{"formula": "Li5Ni3Sn2O10", "sg": "P1", "xc": "HSE06", "largest local moment [μ_B]": 1.69, "saturation magnetization [T]": 0.00, "FM stabilisation energy against the most favourable competing order [meV per magnetic atom]": -30}
{"formula": "MnVO4", "sg": "Cmcm", "xc": "r²SCAN+U", "largest local moment [μ_B]": 3.37, "saturation magnetization [T]": 0.00, "FM stabilisation energy against the most favourable competing order [meV per magnetic atom]": -41}
{"formula": "Co₂VSe₃", "sg": "#11", "xc": "r²SCAN+rVV10", "largest local moment [μ_B]": 2.09, "saturation magnetization [T]": 0.00, "Fermi-level spin polarization magnitude [%]": 0.00}
{"formula": "Ta2VS6", "sg": "Cm", "xc": "r²SCAN+rVV10", "largest local moment [μ_B]": 1.41, "saturation magnetization [T]": 0.00, "FM stabilisation energy against the most favourable competing order [meV per magnetic atom]": -40}
{"formula": "double perovskite Sr₂NiWO₆", "sg": "#87", "xc": "r²SCAN+U+rVV10", "largest local moment [μ_B]": 1.71, "saturation magnetization [T]": 0.00, "FM stabilisation energy against the most favourable competing order [meV per magnetic atom]": -14, "experiment": "ordered moment 1.9 μB (for Ni, give or take 0.2, at 1.5 K, by neutron diffraction, on a powder)"}
{"formula": "Y₇NiNb₈O₃₂", "sg": "#1", "xc": "r²SCANh", "remark": "the magnetic order is undecided", "largest local moment [μ_B]": 2.00, "saturation magnetization [T]": 0.06}
{"formula": "Mn₃CrSe₆", "sg": "#148", "xc": "r2SCAN", "largest local moment [μ_B]": 4.07, "saturation magnetization [T]": 0.83, "Fermi-level spin polarization magnitude [%]": 100, "FM stabilisation energy against the most favourable competing order [meV per magnetic atom]": 55}
{"formula": "BaMnGaF₇", "sg": "#15", "xc": "r2SCAN", "largest local moment [μ_B]": 4.20, "saturation magnetization [T]": 0.00, "FM stabilisation energy against the most favourable competing order [meV per magnetic atom]": -11}